## Sn₂SSe (100) surface (Pmn2₁), 8.2 Å thick
DFT-PBE results
average distance from each atom to its closest neighbor: 2.632 Å
distance between the top and bottom atomic planes of the slab: 6.417 Å
shortest interatomic distance d_min: 2.513 Å

## FeCo2Ni2 (C2/m), (100) surface, 14.2 Å film
DFT-PBEsol results
N(E) within ~0.2 eV of EF: 1.143 states/eV per atom
spin polarization near EF: -70.00 %
largest atomic spin magnetic moment: 2.629 Bohr magnetons

## GaSe, 2D form
DFT-PBE results
IP: 5.83 eV

## InCuPI (112̄0) surface (R3m), 18.6 Å thick
DFT-PBEsol results
IP: 4.69 eV

## hcp Al (101̄0) surface, 4.9 Å thick
DFT-PBEsol results
workfunction: 4.12 eV
experiment: Al (phase not stated): work function = 4.3 eV (typical value, very clean surface)

## ZnO (110) surface (F4̄3m), 4.8 Å thick
HSE06@PBE results
calculated Eg (direct): 3.181 eV
experiment: bulk ZnO (zinc blende, F-43m): band gap = 3.27 eV

## ZrSe₃ (P2₁/m), 2D form, number of layers: 2
DFT (LDA) results
IP: 5.41 eV

## ZnCdSiO₄ (I2₁2₁2₁), neutral vacant oxygen site (site 1 of 2), relative to the pure elements, supercell of 28 atoms
DFT-PBE results
remark: doubtful: it includes the strain energy of another functional's geometry
defect formation enthalpy ΔHf: 4.27 eV

## Sn₂K₂CTe (P3m1)
PET-OMat-S (machine-learned potential) results
volume per atom: 29.2 Å3/atom

## BaCa2F6 (Immm), (010) surface, 11.7 Å film
PBE+D3 results
IP: 7.01 eV

## Zn₂MgO₃ (P3m1)
DFT-PBE results
cell parameter a: 3.291 Å
lattice parameter c: 15.71 Å

## Ba₂KAsBr₂ (Amm2), substitutional lutetium on the barium site, 1 of 8 replaced
PW91 results
remark: doubtful: it includes the strain energy of another functional's geometry
substitution energy: 1.65 eV

## SnPb₄Se₄Te (Cm), neutral tellurium on the selenium site (site 3 of 4), periodic cell with 30 atoms
PBE0@PBE results
calculated largest gap near EF: 0.955 eV
calculated HOMO-LUMO gap: 0.955 eV
experiment: undoped SnPb4Se4Te (alloy, Fm-3m): band gap = 0.14 eV (300 K, handbook value)

## sudovikovite (PtSe₂), substitutional chromium on the platinum site, 1 of 9 replaced
rev-vdW-DF2 results
N(E) within ~0.4 eV of EF: 0.251 states/eV per atom
spin polarization near EF: 7.18 %
total spin moment per cell: 2.866 Bohr magnetons
largest atomic spin magnetic moment: 2.726 Bohr magnetons

## SiO₂ (100) surface (P2₁), 4.4 Å thick
DFT-PBEsol results
CBM depth below vacuum: 2.82 eV
experiment: SiO2 (phase not stated): electron affinity = 0.9 eV

## Al₂CoFe (Fm3̄m)
EAM (force field) results
volume per atom: 13.2 Å3/atom

## Ta₂O₅ (Cmmm), substitutional molybdenum on the tantalum site, 1 of 8 replaced
DFT-PBE results
cell parameter a: 3.885 Å
unit-cell parameter b: 13.01 Å
lattice parameter c: 3.918 Å
mean distance between the dopant and its 6 nearest neighbours: 1.981 Å
per-atom volume change ΔV/V0: -0.084 %

## CsI₃ (010) surface (Pnma), 13.6 Å thick
DFT-PBEsol results
IP: 5.66 eV

## KHgAs (P63/mmc), (11-20) surface, 9.0 Å film
HSEsol results
IP: 4.33 eV

## ZrHfO₄ (Pc), neutral native zirconium interstitial, relative to the pure elements, supercell of 24 atoms
DFT (r2SCAN) results
remark: doubtful: it includes the strain energy of another functional's geometry
defect formation enthalpy ΔHf: 4.59 eV

## Mg₃Sb₂ (P3̄m1), substitutional silver on the magnesium site (6-fold site), 1-in-27 doping, with -1.5% equibiaxial strain parallel to (0001)
AM05 results
remark: doubtful
total spin moment per cell: 0.441 Bohr magnetons
largest atomic spin magnetic moment: 0.042 Bohr magnetons

## Ga₃Al₅Au₄ (P4̄3m), neutral vacant gallium site, periodic cell with 24 atoms
PBE+D3(BJ) results
N(E) within ~0.4 eV of EF: 0.351 states/eV per atom

## reidite (ZrSiO₄)
DFT-PBEsol results
ε∞ (isotropic average): 4.591
directionally averaged long-wavelength refractive index: 2.143
birefringence (ne − no): -0.012
experiment: ZrSiO4 (phase not stated): electronic permittivity = 3.8 (from refractive index squared); ZrSiO4 (zircon, I41/amd): refractive index = 1.923 (white light), size of the birefringence = 0.059 (at 589 nm, high type)

## Mo₂WTaP₄ (Amm2), neutral vacant molybdenum site (site 1 of 2), periodic cell with 24 atoms
DFT-PBEsol results
average outward relaxation of the first-neighbor shell around the defect: -0.076 Å
largest host-atom relaxation distance: 0.089 Å

## SnPbSSe (112̄0) surface (R3m), 10.5 Å thick
hybrid DFT (HSE06) results
IP: 4.57 eV

## Sn₄S₅TeSe₂, 2D form
DFT-PBEsol results
remark: doubtful: it includes the strain energy of another functional's geometry
alloy formation energy referenced to the corresponding Sn₄S₅Se₃ and Sn₄S₅Te₃ sheets: 1.245 meV/atom

## TaSe₂, 2D form
DFT-PBEsol results
cell parameter a: 3.423 Å
average distance from each atom to its closest neighbor: 2.587 Å
thickness d from the bottommost to the topmost atom: 3.339 Å
average distance between Ta and its 6 nearest neighbours: 2.587 Å

## NaLaOSe (R3m), (11-20) surface, 16.0 Å film
DFT (r2SCAN) results
IP: 4.08 eV

## Cd₅S₄Se (112̄0) surface (R3m), 4.2 Å thick
DFT (r2SCAN) results
IP: 6.16 eV

## PbCdSc₄ (P6̄m2)
DFT-PBE results
calculated band gap Eg: 0.00 eV

## Ga₃PAs₂ (101̄0) surface (P6₃mc), 10.2 Å thick
PET-MAD-S 1.6+D3(BJ) (machine-learned potential) results
surface energy per unit area: 0.78 J/m^2

## bismuthinite (Bi₂S₃), 2D form, number of layers: 2
PBE+D3(BJ) results
IP: 5.52 eV